Computed values

Calculations on η-Ti$_3$Cu$_3$O with r2SCAN yield a theoretical density of 6.68 g/cc, a formation energy with respect to competing phases of 5 meV/atom, a cohesive energy of 5.00 eV per atom and a Fermi-level density of states of 0.61 per eV per atom.
With HSE06, we obtain for tetragonal Ag2 Cs1 O4 V1 (#121) a calculated smallest direct band-gap energy E$_g$,dir of 3.05 eV.
With r²SCAN+rVV10, we obtain for tetragonal Mg1 Rb2 Se4 Sn1 (#121) a theoretical density of 4.44 g/cc, a formation energy with respect to competing phases of -17 meV/atom and a cohesive energy of 3.40 eV per atom.
With r2SCAN, we obtain for a (110)-oriented surface of tetragonal Pd2 Ru1 Ti2 (#139) a work function φ of 4.40 eV.
Calculations on NiAu2Ga4Ge2 (P-3m1) with PBEsol yield a shear modulus of 19 GPa and an E-modulus of 53 GPa.
With r2SCAN, we obtain for rhombohedral In2 N1 V2 (#166) a compression modulus of 113 GPa.
Calculations on rhombohedral magnesium carbonate (MgCO$_3$) (#155) with r²SCAN+rVV10 yield a theoretical density of 2.92 g/cc, a formation energy with respect to competing phases of 58 meV/atom and a cohesive energy of 5.80 eV per atom. Experimentally, MgCO3 (R-3c) has a cohesive energy of 2707.7 kJ/mol (298.15 K, atomisation enthalpy at 298 K). Experimentally, MgCO3 (magnesite, R-3c) has a density of 3 g/cm³ (288 to 293 K).
With r2SCAN, we obtain for a (110)-oriented surface of orthorhombic In16 Pb1 S16 Se7 (#35) a surface energy of 0.36 J/m^2.
Calculations on HfGeO4 (I41/a) with HSEsol yield a net magnetization of 0.00 μB per atom.
With r2SCAN, we obtain for Ba4RhPt3Si3Sb (R3) a mean formation energy of a set of vacancies of 2.08 eV.
With HSE06, we obtain for orthorhombic La1 Lu1 O5 Ti1 (#62) a calculated smallest direct band-gap energy E$_g$,dir of 5.45 eV and a theoretical density of 6.53 g/cc.
With r²SCAN0, we obtain for trigonal Ba7 Br48 Ca16 Hg1 (#157) an atomic volume of 36.7 Å3/atom.
Calculations on a (100)-oriented surface of orthorhombic Ga2 Ra2 Se5 (#61) with r²SCAN+rVV10 yield an ionization energy of 4.68 eV.
With r2SCAN, we obtain for monoclinic Cs2 N3 O6 Ti6 (#14) a net magnetization of 0.00 μB per atom.
With r²SCAN+D4, we obtain for monoclinic silicon(IV) selenide (SiSe$_2$) (#15) a calculated energy band gap of 1.68 eV. Measurements on SiSe2 (phase not stated) find a band gap of 2.4 eV.
With r²SCAN+rVV10, we obtain for tetragonal Ge2 K2 O7 Si1 (#113) a net magnetization of 0.00 μB per atom.
With r²SCAN+rVV10, we obtain for the (001) surface of AgBi2Te4 (C2/m) a work function φ of 5.48 eV.
With r²SCANh, we obtain for orthorhombic Cu1 O3 Pd1 (#65) a calculated energy band gap of 0.96 eV.
Calculations on rhombohedral Cu3 Ga4 P1 S6 (#146) with HSE06 yield a calculated smallest direct band-gap energy E$_g$,dir of 2.27 eV and a calculated band gap with SOC of 2.26 eV.
Calculations on orthorhombic manganous sulfate (MnSO$_4$) (#63) with r²SCAN+U yield a compression modulus of 68 GPa.
Calculations on hexagonal B8 Hf3 K1 O2 Sc2 (#187) with r2SCAN yield an atomic volume of 10.8 Å3/atom.
With r2SCAN, we obtain for cubic hafnium metal (Hf) (#213) a shear modulus of 34 GPa and an E-modulus of 92 GPa. As measured, Hf (P63/mmc) has a shear modulus of 55.8 GPa (single crystal, Hill average of measured single-crystal constants) and a Young's modulus of 137.9 GPa (typical value, varies with source and treatment).
With r2SCAN, we obtain for a neutral Ir vacancy in Ir15Ga16 (R-3m) (Ir-rich) a defect formation energy of -0.26 eV.
Calculations on hexagonal N6 Ta1 Y5 (#194) with r2SCAN yield a formation energy of -1.80 eV per atom.
With r2SCAN, we obtain for Ti3TaAl2 (P-6m2) a theoretical density of 6.32 g/cc, a formation energy with respect to competing phases of 57 meV/atom, a cohesive energy of 5.16 eV per atom and a Fermi-level density of states of 0.78 per eV per atom.
With r2SCAN, we obtain for a neutral Cu vacancy in orthorhombic Au2 Cu1 Ti3 (#51) a ΔM$_{tot}$ per vacancy of 0.50 μB.
Calculations on orthorhombic germanium(II) sulfide (GeS) (#26) with r²SCAN+rVV10 yield a shear modulus of 26 GPa and an E-modulus of 62 GPa.
With r²SCAN+rVV10, we obtain for a (100)-oriented surface of orthorhombic F1 Hf1 N1 (#59) (atoms: as cut) a semilocal IP of 4.24 eV and a χ (semilocal DFT) of 1.55 eV.
With r2SCAN, we obtain for CsLi2AlO3 (Ama2) an atomic volume of 13.1 Å3/atom.
With r2SCAN, we obtain for a (10$\bar{1}$3)-oriented surface of trigonal Al3 Co2 Os1 (#164) a surface energy of 2.59 J/m^2.
Calculations on the (100) surface of LaY5W4Sb2O24 (P2) with PBEsol yield a surface energy of 0.81 J/m^2.
Calculations on tetragonal Ir3 Pd1 Si2 (#115) with r2SCAN yield a formation energy of -0.59 eV per atom.